DFT results

VGaO4 (space group I-4, tetragonal), P = 2 GPa by hybrid DFT (HSE06) => calculated smallest direct gap 5.184 eV
Zr5Cr (space group P4/mmm) by PET-OMat-S (machine-learned potential) => minimum optical phonon frequency ω_min at the Γ point (imaginary modes negative) 47.77 cm⁻¹
PbSn3Si2 (space group Imm2, orthorhombic) by DFT (r2SCAN) => volume per atom 31 Å^3/atom
TiO2(B), +0.5% axial strain in the [010] direction by TM => volume per atom 12 Å^3/atom [observed: unstrained TiO2 (P42/mnm): volume = 10.41 Å³/atom (diffraction)]
Ca4NBiTe (space group Cmcm, orthorhombic) by DD-r²SCANH => calculated smallest direct gap 2.005 eV
Sn2Au5Ag (space group I4/mmm, tetragonal) by DFT (LDA) => D(E) averaged from about 0.2 eV below to about 0.2 eV above EF 0.360 states/eV per atom
Sr4Te3 (space group R-3m, rhombohedral), P = 0.5 GPa by DFT (r2SCAN) => minimum optical phonon frequency ω_min at the Γ point (imaginary modes negative) 38.96 cm⁻¹
GaAl3As2Sb2 (space group P3m1) by DFT (PBEsol) => heat of formation -0.2 eV atom⁻¹
Pb3SnSe3Te (space group R3m, rhombohedral) by hybrid DFT (HSE06) => calculated smallest direct gap 1.501 eV
CaO3 (space group Aea2, orthorhombic), +1% isotropic strain within the (001) plane by DFT (r2SCAN) (remark: without LO-TO splitting) => highest phonon wavenumber at q = 0 (without LO–TO splitting) 930 cm⁻¹
In2Ni3Sb (space group P6/mmm, hexagonal) by hybrid DFT (HSE06) => D(E) averaged from about 0.2 eV below to about 0.2 eV above EF 0.440 states/eV per atom
AgScSrS3 (space group Cmcm, orthorhombic) by BLYP => heat of formation -1.7 eV atom⁻¹
YAgS2 (space group P-421m) by r²SCAN+rVV10 => harmonic mean of the directional hole effective masses 0.651 m_0
GaZn2Pt (space group P63/mmc, hexagonal) by BLYP => heat of formation -0.4 eV atom⁻¹
Mn4HgS2Te3 (space group R3m, rhombohedral), using the HgZn4S2Te3 cell parameters by hybrid DFT (HSE06) => largest single-site spin moment (m_max) 4.557 μ_B
ThCr2Si2-type Ni2LaAs2, +0.75% isotropic strain within the (001) plane by DFT (PBEsol) => calculated bandgap 0.0 eV
SnGeSeTe (space group P21/m), -1% uniaxial strain along [010] by r²SCAN+rVV10 => calculated bandgap 0.5 eV
AuAg2Pd3O6 (space group P2/m, monoclinic) by PBEsol+U => D(E) averaged from about 0.4 eV below to about 0.4 eV above EF 0.358 states/eV per atom
TiTaHfAl5 (space group P4/mmm) by hybrid DFT (HSE06) => calculated bandgap 0.0 eV
F (space group R-3m, rhombohedral), P = 3 GPa by BLYP+D3 => calculated smallest direct gap 1.486 eV
Hg4ZnBeTeSe5 (space group Cm, monoclinic) by DFT (r2SCAN) => average distance between Be and its 4 nearest neighbours 2.317 Å, average distance between Zn and its 4 nearest neighbours 2.484 Å
GaTi6N (space group R-3, rhombohedral) by DFT (PBEsol) (remark: without LO-TO splitting) => highest phonon wavenumber at q = 0 (without LO–TO splitting) 633 cm⁻¹
InScS3 (space group P21/m, monoclinic), uniaxially strained by +1.5% along [010], zero transverse strain by HSE06+D3 => minimum optical phonon frequency ω_min at the Γ point (imaginary modes negative) 30.23 cm⁻¹
VS (space group Cm) by DFT (LDA) => D(E) averaged from about 0.2 eV below to about 0.2 eV above EF 0.596 states/eV per atom, average vF 1.470 10⁵ m/s
Cu3N (space group Pm-3m), +2.4% biaxial strain in the (110) plane by DFT (PBEsol) => calculated bandgap 0.0 eV [observed: unstrained Cu3N (anti-ReO3, Pm-3m): optical gap = 1.92 eV (UV-vis absorption)]
ZnTiLaGe2 (space group I-4m2, tetragonal) by DFT (PBEsol) => minimum optical phonon frequency ω_min at the Γ point (imaginary modes negative) 92.47 cm⁻¹
NaKO6At2 (space group R3, rhombohedral) by DFT (LDA) => calculated bandgap 1.6 eV
NbW2Mo9 (space group Immm), -1.5% biaxial strain in the (010) plane by PET-OMat-S (machine-learned potential) => volume per atom 16 Å^3/atom
LaBa2AsO6 (space group Fm-3m, cubic) by DFT (PBEsol) => B0 139 GPa
Ta2CsNaS4 (space group P-3m1, trigonal) by WC => D(E) averaged from about 0.2 eV below to about 0.2 eV above EF 0.119 states/eV per atom
PtPd (space group P-6m2) by hybrid DFT (HSE06) (remark: doubtful: it includes the strain energy of another functional's geometry) => heat of formation 0.0 eV atom⁻¹
Au2InSb (space group Pm, monoclinic), uniaxially strained by +1.5% along [010], zero transverse strain by hybrid DFT (HSE06) (remark: doubtful: it relaxed to a cell whose proportions differ from the given one's by over 8%; without LO-TO splitting) => highest phonon wavenumber at q = 0 (without LO–TO splitting) 137 cm⁻¹